Simulation summary

Q: What does r²SCAN give for a neutral P vacancy (site 1 of 2) in Y8P3S4 [C2/m] (30-atom cell)?
A: The DOS within ~0.4 eV of EF is 0.405 states/eV per atom.

Q: What does BEEF-vdW give for substitutional tantalum on the yttrium site (Ta_Y) (next to 12 Cu, 1 Ga and 3 Y) in GaCu8Y3 [Cm, #8] (substituted fraction x = 1/9)?
A: The DOS within ~0.4 eV of EF is 0.587 states/eV per atom.

Q: What does MGGAC give for bcc V?
A: The DOS within ~0.4 eV of EF is 1.583 states/eV per atom.

Task: estimate the WC result for substitutional copper on the molybdenum site (Cu_Mo) (12-fold site) in Mo3B2 [P4/mbm, #127] (substituted fraction x = 1/18).
Answer: DOS within ~0.4 eV of EF 0.492 states/eV per atom

Q: What does r²SCAN+D3(BJ)-ATM give for a neutral vacant iridium site (Va_Ir) (site 2 of 3) in Ga3CuIr4La2 [P-4m2, #115] (30 atoms per supercell)?
A: The DOS within ~0.4 eV of EF is 0.454 states/eV per atom.

Task: estimate the r²SCAN+D3(BJ)-ATM+SOC result for Hf substituting for Y in B2 YIn [Pm-3m] (1 in 16).
Answer: DOS within ~0.4 eV of EF 0.565 states/eV per atom

Task: estimate the HSE result for Ni4MnSc [F-43m, #216].
Answer: DOS within ~0.4 eV of EF 0.450 states/eV per atom, spin polarisation in the vicinity of the Fermi level -43.22 % and largest local spin magnetic moment μ_spin 4.337 Bohr magnetons

Q: What does GGA-PBEsol give for Ba2Al4Si3Ge [C222]?
A: The DOS within ~0.4 eV of EF is 0.348 states/eV per atom.

Task: estimate the HSE result for a neutral vacant copper site (Va_Cu) (12-fold site) in Cu2Ge [P4/nmm, #129] (24 atoms per supercell).
Answer: DOS within ~0.4 eV of EF 0.271 states/eV per atom

Q: What does GGA-PBEsol give for substitutional rhodium on the silicon site (Rh_Si) in fluorite-type NiSi2 (substituted fraction x = 1/32)?
A: The DOS within ~0.4 eV of EF is 0.260 states/eV per atom.

Q: What does optPBE-vdW give for 1T-VSe2?
A: The DOS within ~0.4 eV of EF is 0.717 states/eV per atom, the spin polarisation in the vicinity of the Fermi level is 26.63 % and the largest local spin magnetic moment μ_spin is 0.839 Bohr magnetons.

Q: What does rev-vdW-DF2 give for substitutional copper on the nickel site (Cu_Ni) in NiCo5S8 [F-43m, #216] (substituted fraction x = 1/4)?
A: The DOS within ~0.4 eV of EF is 0.636 states/eV per atom.

Q: What does vdW-DF2 give for Fe substituting for Cr (14-fold site) in V4MoCr3 [Pmmm] (1 in 12)?
A: The DOS within ~0.4 eV of EF is 0.888 states/eV per atom.

Task: estimate the GGA-PBEsol result for substitutional lithium on the copper site (Li_Cu) in CuMgO2 [Cmme, #67] (substituted fraction x = 1/8).
Answer: DOS within ~0.4 eV of EF 0.246 states/eV per atom

Task: estimate the mBEEF result for AlFe2B2 [P4/mbm, #127].
Answer: DOS within ~0.4 eV of EF 0.161 states/eV per atom, spin polarisation in the vicinity of the Fermi level 31.44 % and largest local spin magnetic moment μ_spin 1.578 Bohr magnetons
In experiments on AlFe2B2 (orthorhombic AlFe2B2 type, Cmmm), the ordered moment is 1 μB (powder, for Fe, magnetometry).

Q: What does GGA-PBEsol give for a neutral copper interstitial (Cu_i) in CuF3 [Im-3, #204] (32 atoms per supercell)?
A: The DOS within ~0.4 eV of EF is 0.486 states/eV per atom.

Q: What does r²SCAN+D3(BJ)-ATM give for Ca2Sr5 [C2/m, #12]?
A: The DOS within ~0.4 eV of EF is 1.173 states/eV per atom.

Task: estimate the GGA-PBEsol result for substitutional iron on the cobalt site (Fe_Co) in PtCoBa2O6 [Fm-3m, #225] (substituted fraction x = 1/4) (remark: not the ground state).
Answer: DOS within ~0.4 eV of EF 0.576 states/eV per atom, spin polarisation in the vicinity of the Fermi level -53.78 %, total spin moment per cell 20.43 Bohr magnetons and largest local spin magnetic moment μ_spin 3.402 Bohr magnetons

Task: estimate the r²SCAN result for substitutional aluminum on the zinc site (Al_Zn) in ZnSr4 [Pm-3m, #221] (substituted fraction x = 1/8).
Answer: DOS within ~0.4 eV of EF 1.255 states/eV per atom

Task: estimate the HSE result for Sn2GaPtBa [I4mm, #107].
Answer: DOS within ~0.4 eV of EF 0.296 states/eV per atom

Q: What does TM give for SrPdGe3 [I4mm]?
A: The DOS within ~0.4 eV of EF is 0.334 states/eV per atom.

Task: estimate the OFR2 result for substitutional silicon on the aluminum site (Si_Al) in MAX-phase AlTi2N (25% Si substitution).
Answer: DOS within ~0.4 eV of EF 0.441 states/eV per atom

Task: estimate the HSE result for substitutional mercury on the gold site (Hg_Au) (8-fold site) in AlZn4Au3Y2 [C222, #21] (substituted fraction x = 1/9).
Answer: DOS within ~0.4 eV of EF 0.386 states/eV per atom

Task: estimate the optPBE-vdW result for a neutral vacant lanthanum site (Va_La) in Mn2LaSr2O7 [I4mm, #107] (48 atoms per supercell) (remark: doubtful: the average over energy may be far from the value at the Fermi level itself, and can even change the other way).
Answer: DOS within ~0.4 eV of EF 0.105 states/eV per atom

Task: estimate the r²SCAN result for substitutional strontium on the scandium site (Sr_Sc) (next to 2 As, 3 P and 1 Sb) in Sc6P3As2Sb [P-1, #2] (substituted fraction x = 1/18).
Answer: DOS within ~0.4 eV of EF 0.159 states/eV per atom

Q: What does r²SCAN+rVV10 give for substitutional cobalt on the iridium site (Co_Ir) (site 1 of 3) in InIr4Ca2Ge3 [C222, #21] (substituted fraction x = 1/12)?
A: The DOS within ~0.4 eV of EF is 0.414 states/eV per atom.

Task: estimate the r²SCAN+SOC result for V substituting for Ta (site 2 of 3) in TiTa5Al2C4 [P-3m1] (1 in 20).
Answer: DOS within ~0.4 eV of EF 0.253 states/eV per atom

Q: What does HSE give for substitutional sulfur on the oxygen site (S_O) in TaLi8O6 [R-3, #148] (16.7% S substitution)?
A: The DOS within ~0.4 eV of EF is 0.160 states/eV per atom.

Q: What does r²SCAN give for substitutional indium on the zinc site (In_Zn) (site 2 of 2) in Zn3Pd5Sr4 [P-6m2, #187] (substituted fraction x = 1/9)?
A: The DOS within ~0.4 eV of EF is 0.385 states/eV per atom.

Q: What does HSEsol give for a neutral Sc vacancy in MgSc2Hf [P4/mmm] (48-atom cell)?
A: The DOS within ~0.4 eV of EF is 0.714 states/eV per atom.

Task: estimate the r²SCAN result for Pb substituting for Bi in Sr5Bi3 [P63/mcm] (1 in 12).
Answer: DOS within ~0.4 eV of EF 0.262 states/eV per atom

Task: estimate the r²SCAN result for Ir11PdSc3La6Sb9 [C222, #21].
Answer: DOS within ~0.4 eV of EF 0.598 states/eV per atom